Computed values

- Sc3In2N5 (I4/mmm), +1% biaxial strain in the (001) plane: PBE calculated direct gap E_g,dir 0.583 eV
- B6PSb5 (P3m1): PBE calculated direct gap E_g,dir 0.695 eV
- SnGe4Si (C2), +5.4% shear strain between [100] and [010]: mBJ (remark: doubtful: the k-points may have missed a band edge, or a crossing of bands) calculated direct gap E_g,dir 0.688 eV
- MgZnO2 (P4/mmm), -3% uniaxial strain along [100]: GW (G0W0@PBE) calculated direct gap E_g,dir 4.619 eV; vs expt.: MgZnO2 (alloy, P63mc): band gap = 4.5 eV (film)
- CsAuBr2Cl (Cm), +1% biaxial strain in the (100) plane: HSE06@PBE calculated direct gap E_g,dir 0.807 eV
- rock-salt NaI: MS2 calculated direct gap E_g,dir 4.488 eV; vs expt.: band gap = 5.9 eV (rock salt, mostly low-temperature values)
- YTaO4 (Cmmm): HSE06 calculated direct gap E_g,dir 4.192 eV; vs expt.: YTaO4 (C2/c): band gap = 5.0 eV (transmittance)
- Ta2O5 (Cmmm), +2% biaxial strain in the (100) plane, other dimensions held: HSE06@PBE calculated direct gap E_g,dir 4.377 eV; vs expt.: unstrained Ta2O5 (Amm2): band gap = 4.0 eV (powder, diffuse reflectance)
- LaNbO4 (I41/a), at 6 GPa: r2SCANh calculated direct gap E_g,dir 5.609 eV; vs expt.: LaNbO4 (monoclinic fergusonite, C2/c) at ambient pressure: band gap = 4.35 eV (powder, UV-vis diffuse reflectance)
- Ba4TeSe3 (Pm-3m): GW (G0W0@PBE) calculated direct gap E_g,dir 2.923 eV
- Y2GeSiO7 (Pm): HSE06@PBE calculated direct gap E_g,dir 5.992 eV
- CaCN2 (R-3m), +1% biaxial strain in the (0001) plane, other dimensions held: PBE0@PBE calculated direct gap E_g,dir 6.344 eV
- Mg4HfSiO8 (C2/m), at 16 GPa: HSE06@PBE calculated direct gap E_g,dir 5.521 eV
- WMoSe4 (P-6m2), +2.4% shear strain between [1-100] and [11-20]: PBE calculated direct gap E_g,dir 1.332 eV; vs expt.: unstrained WMoSe4 (alloy, P63/mmc): smallest direct gap = 1.6 eV (80 K, reflectance)
- gamma-Ge3N4 (Fd-3m): HSE06@PBE calculated direct gap E_g,dir 3.486 eV
- BaMg2P2 (P-3m1), +2.25% biaxial strain in the (0001) plane: HSE06@PBE calculated direct gap E_g,dir 2.617 eV
- Mg2SnO4 (Pbam): PW91 calculated direct gap E_g,dir 2.739 eV
- BN (P-6m2), +1% biaxial strain in the (0001) plane: HSE06@PBE calculated direct gap E_g,dir 5.750 eV; vs expt.: BN (hexagonal (layered), P63/mmc): smallest direct gap = 6.42 eV (film, 300 K, photocurrent excitation spectroscopy)
- BiGaO3 (R-3c): HSE06@PBE calculated direct gap E_g,dir 3.772 eV
- BeZnSTe (Cm), -0.8% biaxial strain in the (001) plane: HSE06@PBE calculated direct gap E_g,dir 2.611 eV
- HfTiO4 (C2): GLLB-SC calculated direct gap E_g,dir 4.953 eV
- Cd2SeTe (P-4m2): GW (G0W0@PBE) calculated direct gap E_g,dir 1.110 eV
- Na3SbS4 (I-43m), -2% uniaxial strain along [111]: HSE06@PBE calculated direct gap E_g,dir 2.981 eV
- MoSeTe (P3m1), +1.5% shear strain between [11-20] and [0001]: HSE06@PBE calculated direct gap E_g,dir 1.327 eV